Calculated properties

PbBi2SnO6 (lead bismuth tin oxide) in P4/mmm, tetragonal was studied in DFT (LDA) (remark: doubtful: it includes the strain energy of another functional's geometry), where its formation energy equals -0.83 eV per atom. columbite TiO2 ((010) in-plane biaxial strain of +0.5%) was studied in Buckingham (force field), where its volume equals 10.1 Å³ per atom. In experiments on unstrained TiO2 (P42/mnm), the volume is 10.41 Å³/atom (diffraction). Within LDA (VWN), BaPd2Bi2 in P4/mmm is found to have a theoretical band gap of 0.00 eV. TlReS4 (thallium rhenium sulfide) in I41/amd, tetragonal was studied in revTPSS, where its hole mass (harmonic mean over directions) equals 0.708 m_e. Within DFT-PBEsol, HgAl2Te4 in I-4 (at 4 GPa) is found to have a change in volume of -9.429 %. Ti4C3N in Pm-3m, cubic (uniaxial strain ε = +3% along [001]) was studied in GFN1-xTB (tight binding), where its energy relative to the unstrained cell equals 9.028 meV/atom and its uniaxial stress, positive in tension equals 9.318 GPa. intermetallic EuCu5InAl6 in Imm2, orthorhombic was studied in PBE+U, where its volume equals 16.0 Å³ per atom. GaBNP in P-6m2, hexagonal (+2.4% [11-20] uniaxial strain, lateral dimensions fixed) was studied in PBE+D3(BJ), where its energy relative to the unstrained cell equals 10.67 meV/atom and its uniaxial stress, positive in tension equals 9.491 GPa. Within DFT-PBE, intermetallic CrFeZnIn in P4mm, tetragonal (constrained to the CrFeZnAl lattice) is found to have a magnetic moment of 1.15 μB per atom. Within GFN1-xTB (tight binding), Ga3PAs2 in P3m1, trigonal (uniaxial strain ε = -3% along [1-100]) is found to have an energy relative to the unstrained cell of 6.063 meV/atom and a uniaxial stress, positive in tension of -2.772 GPa. Within DFT-PBEsol, HfMoZrNbO8 in P2, monoclinic is found to have a density of states within about 0.4 eV of the Fermi level of 0.229 states/eV per atom and a spin polarisation near the Fermi level of 56.32 %. Co3Ni5Si3Ge in Pm, monoclinic ([001], [100] shear strain component = +1.12%) was studied in DFT-PBEsol, where its density of states within about 0.4 eV of the Fermi level equals 0.628 states/eV per atom, its energy relative to the unstrained cell equals 0.267 meV/atom and its shear stress equals 0.731 GPa. Within DFT-r2SCAN, PtBiSb in R3 (-0.5% biaxial strain in the (0001) plane) is found to have a density of states within about 0.4 eV of the Fermi level of 0.235 states/eV per atom, an energy relative to the unstrained cell of 0.544 meV/atom and a mean in-plane stress, positive in tension of -0.766 GPa. Y2SeTe2 in P-6m2, hexagonal was studied in DFT-PBE, where its theoretical smallest direct gap equals 1.406 eV. Within PW91, intermetallic AgCu2Au in P3m1, trigonal ((10-10) in-plane biaxial strain of +2.4%) is found to have a density of states within about 0.2 eV of the Fermi level of 0.298 states/eV per atom and a mean Fermi velocity of 11.18 10⁵ m/s. Within DFT-PBE, ordered Pt2Ge1.5Si1.5 in P-6m2, hexagonal (uniaxial strain ε = +1% along [11-20]) is found to have a density of states within about 0.2 eV of the Fermi level of 0.355 states/eV per atom, an energy relative to the unstrained cell of 0.323 meV/atom and a uniaxial stress, positive in tension of 0.696 GPa.